Simulation summary

r2SCAN gives Mg3Co8InB8 [P-1, no. 2] an atomic volume of 10.2 Å^3/atom.

r2SCAN+rVV10 gives ThNi3 [Cmcm] an atomic volume of 15.3 Å^3/atom.

r2SCAN gives Li6Ba8Mg2NF23 [Imm2, no. 44] an atomic volume of 13.2 Å^3/atom.

r2SCAN+rVV10 gives CaSb3S3Br5 [Pm] an atomic volume of 27.5 Å^3/atom.

HSE06 gives SrCaNF [Pmmn, no. 59] an atomic volume of 18.3 Å^3/atom.

r2SCAN gives Ca2Ta6C7 [P-3m1, no. 164] an atomic volume of 13.0 Å^3/atom.

r2SCAN+rVV10 gives Ca3Be2As2S2 [R-3m] an atomic volume of 19.8 Å^3/atom.

r2SCAN predicts that Ca47Sc2Al17 [P1, no. 1] has an atomic volume of 32.3 Å^3/atom.

HSE06 predicts that CsMgBeClF4 [R3m, no. 160] has an atomic volume of 16.2 Å^3/atom.

r2SCAN gives ZnTiV2N2 [P6_3/mmc, no. 194] an atomic volume of 11.0 Å^3/atom.

r2SCAN+rVV10 gives Rh2PtSnBi2 [P6_3/mmc, no. 194] an atomic volume of 20.6 Å^3/atom.

Measurements on CdGa2Se4 (I-4) find a volume of 25.28 Å³/atom (diffraction). r2SCAN+rVV10 gives CdGa2Se4 (cadmium gallium selenide) [R3, no. 146] an atomic volume of 27.0 Å^3/atom.

r2SCAN predicts that Ti2CO [I41/amd] has an atomic volume of 10.0 Å^3/atom.

r2SCAN gives ordered Ge0.5Si0.5 [P2_1, no. 4] an atomic volume of 21.3 Å^3/atom.

r2SCAN gives TiSi15C16 [P3m1, no. 156] an atomic volume of 10.5 Å^3/atom.

r2SCAN predicts that Li3AcN2 [Ia-3] has an atomic volume of 14.1 Å^3/atom.

r2SCAN predicts that Fe3Ni2Si3 [P6_3/mcm, no. 193] has an atomic volume of 11.2 Å^3/atom.

r2SCAN predicts that ordered Cs0.5Rb0.5MnZnAs2 [C222, no. 21] has an atomic volume of 25.5 Å^3/atom.

Experiment gives Zn (P63/mmc) a volume of 15.21 Å³/atom (diffraction). r2SCAN gives hcp zinc (nonmagnetic calculation) an atomic volume of 14.4 Å^3/atom.

r2SCAN predicts that Hf6ON2 [P-31m, no. 162] has an atomic volume of 15.3 Å^3/atom.

r2SCAN+rVV10 predicts that MgIn2Se4 [Fd-3m] has an atomic volume of 25.7 Å^3/atom.

r2SCAN+rVV10 predicts that P4O6S [P21/c] has an atomic volume of 15.9 Å^3/atom.

r2SCAN gives La3BiO6 [R-3, no. 148] an atomic volume of 18.1 Å^3/atom.

r2SCAN gives Ni6RuZn [Fm-3m] an atomic volume of 11.3 Å^3/atom.

r2SCAN predicts that MnCo3B4 [Pm] has an atomic volume of 7.8 Å^3/atom.

HSEsol predicts that Ba16CuAl6TaSb8S40 [Cm, no. 8] has an atomic volume of 26.7 Å^3/atom.

r2SCAN gives Ti4Ta2Ge3C4 [P-6m2] an atomic volume of 13.1 Å^3/atom.

Measurements on BaSi2O5 (Pnma) find a volume of 15.05 Å³/atom (diffraction). r2SCAN predicts that BaSi2O5 [Pnma] has an atomic volume of 15.1 Å^3/atom.

r2SCAN gives SrO2·8H2O [P2/c, no. 13] an atomic volume of 8.1 Å^3/atom.

As measured, Ag2ZnSiO4 (Pc) has a volume of 12.98 Å³/atom (diffraction). r2SCAN+rVV10 predicts that Ag2ZnSiO4 [Pc, no. 7] has an atomic volume of 12.8 Å^3/atom.

In the lab, AgSbO3 (Fd-3m) shows a volume of 13.44 Å³/atom (298 K, diffraction). r2SCAN gives ilmenite-type silver antimonate an atomic volume of 13.8 Å^3/atom.

r2SCAN+U predicts that Cr8PaTiSn7As7O48 [C2, no. 5] has an atomic volume of 10.6 Å^3/atom.